Mg₃Si₂ (#127), As-on-Si substitution (As_Si), 1 in 16 by AM05 (remark: doubtful: it includes the strain energy of another functional's geometry) -> substitutional energy -0.52 eV
SrRhZnIn (R3m), (11-20) surface, 8.8 Å film by optPBE-vdW (remark: doubtful: it includes the strain energy of another functional's geometry) -> surface formation energy 0.83 J/m²
Sn₂Zr₄CN (#164), (112̄0) surface, 6.6 Å film by r2SCAN meta-GGA -> computed E_gap 0.00 eV
Ba2Au3 (R-3m) by r2SCAN+SOC -> heat of formation -0.77 eV atom⁻¹
NiIr₃ (#123) by DFT (PBEsol) -> density of states within about 0.4 eV of the Fermi energy 1.151 states/eV per atom
LiCaSb (Pnma) by r2SCAN meta-GGA -> lattice constant a 7.662 Å, b-axis lattice constant 4.638 Å, lattice parameter c 8.321 Å; vs experiment: a = 7.643, b = 4.632, c = 8.292 Å (on the paper's own axes)
Al₃Fe₄V (#123), In-on-Al substitution (In_Al) (site 2 of 2), 1 in 12 by DFT (PBEsol) -> density of states within about 0.4 eV of the Fermi energy 0.825 states/eV per atom, maximum atom-resolved spin moment 0.868 μ_B
Ti3Al (P63/mmc), W substituting for Ti, 1 in 18 by PET-MAD-S 1.6 (machine-learned potential) -> substitutional energy 0.59 eV
Pt₂VSe₄Te₂ (#12) by HSE06+D3(BJ) -> density of states within about 0.4 eV of the Fermi energy 0.218 states/eV per atom, spin polarisation near the Fermi level 8.43 %, maximum atom-resolved spin moment 1.881 μ_B
Au₂Ti₂C (#166), (101̄1) surface, 10.5 Å film by DFT (PBEsol) -> surface formation energy 1.76 J/m²
Ir₅Ta (#65), (010) surface, 17.4 Å film by vdW-DF2 -> density of states within about 0.2 eV of the Fermi energy 0.913 states/eV per atom
GaIn₂Zr₃ (#123) by r2SCAN meta-GGA -> average volume per atom 20.8 Å³/atom
AuZr₂Ge₂ (#127), (100) surface, 10.2 Å film by r2SCAN meta-GGA -> work function 3.59 eV
MnFe3Co (Cm), (010) surface, 5.9 Å film by DFT (PBEsol) -> avg. NN distance rNN 2.374 Å, slab thickness d between the centres of the outermost atoms 3.919 Å, shortest interatomic distance d_min 2.351 Å
niobium monosulfide (NbS) (#156), Y-on-Nb substitution (Y_Nb), 1 in 18 by PET-OMat-S (machine-learned potential) -> substitutional energy -1.46 eV
Cs2CdGeTe4 (I-42m), (100) surface, 18.0 Å film by HSE06 hybrid DFT -> avg. NN distance rNN 2.924 Å, slab thickness d between the centres of the outermost atoms 16.68 Å, shortest interatomic distance d_min 2.597 Å
HgCs₂Br (#63), (001) surface, 10.3 Å film by HSE06 hybrid DFT (remark: doubtful: it includes the strain energy of another functional's geometry) -> surface formation energy 0.14 J/m²
Co₄Sb₄Te₃S (#1) by DFT (PBEsol) -> heat of formation -0.29 eV atom⁻¹
CuCo₂Ti₂ (#127), (100) surface, 10.0 Å film by DFT-LDA -> computed E_gap 0.00 eV
GaKSe₂ (#15), (001) surface, 10.7 Å film by HISS -> computed E_gap 3.84 eV
Co2NiAl (R3m) by DFT (PBEsol) -> density of states within about 0.4 eV of the Fermi energy 1.038 states/eV per atom, spin polarisation near the Fermi level -41.81 %, maximum atom-resolved spin moment 1.698 μ_B
CaCo2P2 (P3221), Cu substituting for Co (site 2 of 2), 1 in 12 by HSE06 hybrid DFT (remark: doubtful: it includes the strain energy of another functional's geometry) -> substitutional energy 1.45 eV
PdHg (P213), (001) surface, 13.0 Å film by HSE06 hybrid DFT -> density of states within about 0.2 eV of the Fermi energy 0.220 states/eV per atom
Pt₂Zr₂Sr (#139), neutral O interstitial defect (Oᵢ), 25-atom cell by r2SCAN meta-GGA -> maximum atomic displacement in the host lattice 0.349 Å
Mg7PdC4 (Immm), close pair by HSE06 hybrid DFT -> computed largest energy gap near the Fermi level 0.339 eV, computed occupied-unoccupied gap 0.000 eV
AlIn₃As₂Sb₂ (#160), Sn-on-In substitution (Sn_In) (next to 1 As and 3 Sb), 1 in 12 by HSE06 hybrid DFT -> computed occupied-unoccupied gap 0.000 eV
CuSbS (#62), Nb-on-Sb substitution (Nb_Sb), 1 in 8 by DFT (PBEsol) (remark: doubtful: the moment doesn't fit the electron count, so bands are partly filled on this k-mesh) -> total spin magnetic moment of the cell 1.334 μ_B, maximum atom-resolved spin moment 0.707 μ_B
ceria (cerium dioxide) by DFT (PBEsol) -> isotropic shear modulus μ (Hill approximation) 80.56 GPa, Young's modulus (Voigt–Reuss–Hill average) 212.1 GPa, elastic stiffness c11 357.7 GPa, elastic stiffness c12 110.3 GPa, elastic stiffness c44 60.07 GPa, ν_VRH 0.317; vs experiment: shear modulus 82.7 GPa (cubic fluorite, ceramic, ultrasonic shear sound speed and XRD density), Young's modulus 249 GPa (fluorite, polycrystal, 298 K), C11 403 GPa (Brillouin scattering), C12 105 GPa (Brillouin scattering), C44 60 GPa (Brillouin scattering), Poisson's ratio 0.311 (cubic)
TiNb2V3N6 (P1), neutral V-on-Nb antisite (site 1 of 2), 36-atom cell by r2SCAN meta-GGA -> density of states within about 0.4 eV of the Fermi energy 0.557 states/eV per atom
ZnPt₆La₂ (#164), (0001) surface, 18.2 Å film by r2SCAN meta-GGA -> density of states within about 0.2 eV of the Fermi energy 0.269 states/eV per atom
cubic tantalum carbide, Ge-on-C substitution (Ge_C), 1 in 27 by DFT (PBEsol) -> substitutional energy 4.10 eV
ReUB₄ (#65), (010) surface, 9.3 Å film by MS1 -> work function 3.11 eV